First-principles data

formula; space group; case; theory; remark; result; lab value
Ba₂SH₂; I4/mmm; -; DFT-PBEsol; -; atomic volume 21.8 Å³/atom; -
CaHfSb; P4/nmm; -; LAK; -; theoretical energy gap 0.00 eV; -
PbZn₃Hg₂S₅Se; Cm; -; DFT-HSE06; -; lowest optical phonon frequency at Γ (imaginary shown as negative) 21.26 cm^-1; -
LaAuZnAs₂; P3m1; -; PET-OMat-S (machine-learned potential); -; ΔH_f -0.69 eV per atom; -
RbTlS₅; Cm; -; DFT (LDA); -; B_0 19 GPa; -
LuBiO₃; R3̄; under an applied pressure of 2 GPa; DFT-r2SCAN; -; volume change -2.168 %; -
MgHg₂Zn₂Se₅; I4̄m2; -; DFT-r2SCAN; -; "lattice parameter a 4.178 Å; c-axis lattice parameter 29.79 Å; density 6.074 g/cm^3; avg. NN distance r_NN 2.538 Å"; -
WPtAu; P4/nmm; -; rev-vdW-DF2; -; DOS within ~0.2 eV of E_F 0.439 states/eV per atom; -
CsKSe6At2; R3; -; AK13; -; theoretical min. direct gap 1.651 eV; -
cesium niobate; P4mm; -; OFR2; -; atomic volume 17.6 Å³/atom; CsNbO3 (P21/c): volume = 18.67 Å³/atom (diffraction)
spinel zinc gallate; Fd3̄m; -0.5% uniaxial deformation along [111]; r2SCAN+D3(BJ)-ATM; -; theoretical min. direct gap 3.445 eV; -
NiCu₃Ag₂; P3̄m1; +1% uniaxial deformation along [0001]; EAM (force field); without LO-TO splitting; top zone-centre optical mode 255 cm^-1; -
Cs₂Rb₂CdP₂; R3̄m; -; SCAN+rVV10; -; atomic volume 42.1 Å³/atom; -
Cs2SeF2Cl4; I4/mmm; +2.25% uniaxial strain along [110]; DFT-HSE06; -; theoretical energy gap 3.59 eV; -
CeBr2I; Cmcm; on the lattice of AcBr2I; DFT-PBEsol; -; "avg. NN distance r_NN 3.157 Å; ⟨d⟩ from the Ce site to its 9 NNs 3.228 Å"; -
Pd₂CuAl₃; P3̄m1; -; EAM (force field); -; lowest optical phonon frequency at Γ (imaginary shown as negative) 43.62 cm^-1; -
SrAg₂S₂; P3̄m1; -; DFT-r2SCAN; -; average electron effective mass 0.20 mₑ; -
magnesium boron nitride; P4/mmm; -; rVV10; -; lowest optical phonon frequency at Γ (imaginary shown as negative) 148.4 cm^-1; -
SbInSe2; Cm; -; DFT-r2SCAN; without LO-TO splitting; top zone-centre optical mode 181 cm^-1; -
ZrCuSiP; P4/nmm; -; DFT-r2SCAN; -; ρ(300 K) 15.6 uOhm cm; -
NbZrN; P4/nmm; -; r2SCAN+SOC; -; DOS within ~0.2 eV of E_F 0.553 states/eV per atom; -
TiSi3O8; Cmmm; -; DFT-HSE06; -; theoretical min. direct gap 3.613 eV; -
Zr₂InN MAX phase; -; -; DFT-HSE06; -; lowest optical phonon frequency at Γ (imaginary shown as negative) 66.60 cm^-1; -
CdLa2N2; I4/mmm; -; DFT-PBEsol; "doubtful: two programs disagree under PBEsol; without LO-TO splitting"; top zone-centre optical mode 412 cm^-1; -
Ca₆HfS₈; Fm3̄m; -; DFT-PBEsol; -; "lowest optical phonon frequency at Γ (imaginary shown as negative) 92.04 cm^-1; average ε_∞ 5.294; κ_l,avg (300 K) 5.783 W m⁻¹ K⁻¹; average lattice thermal conductivity of the isotopically pure crystal at 300 K 5.886 W m⁻¹ K⁻¹; mean long-wavelength refractive index 2.301; refractive index difference n_e − n_o 0.000"; -
L12 Pt3Cu; Pm-3m; -; PET-OMat-S (machine-learned potential); -; maximum zone-centre vibrational frequency of the computational cell 214.8 cm^-1; -
TiNi₂In; Fm3̄m; -; DFT-r2SCAN; -; "density 8.332 g/cm^3; avg. NN distance r_NN 2.627 Å; lattice parameter a 6.067 Å; ⟨d⟩ from the In site to its 8 NNs 2.627 Å"; a = 6.098 Å (X-ray diffraction)
Nb₃Pd; P4/mmm; -; BEEF-vdW; -; theoretical energy gap 0.00 eV; -
Cu3Au-type Pd₃Sn; -; -; DFT-r2SCAN; -; B_0 168 GPa; -
ScAgO2; P63/mmc; -; DFT-PBEsol; -; "lowest optical phonon frequency at Γ (imaginary shown as negative) 38.00 cm^-1; κ_l,avg (300 K) 20.67 W m⁻¹ K⁻¹; lattice thermal conductivity κ_⊥ (normal to c) at 300 K 16.89 W m⁻¹ K⁻¹; c-axis κ_lat at 300 K 28.23 W m⁻¹ K⁻¹; average lattice thermal conductivity of the isotopically pure crystal at 300 K 20.75 W m⁻¹ K⁻¹"; -
Na₂TeBr₄I₂; C2/m; -; HSEsol; -; theoretical energy gap 2.48 eV; -
ZnHgSeTe; P3m1; -1.5% equibiaxial strain in (001); PET-OMAD-S (machine-learned potential); -; "energy relative to the unstrained structure 2.882 meV atom⁻¹; mean biaxial stress (tension positive) -1.157 GPa"; -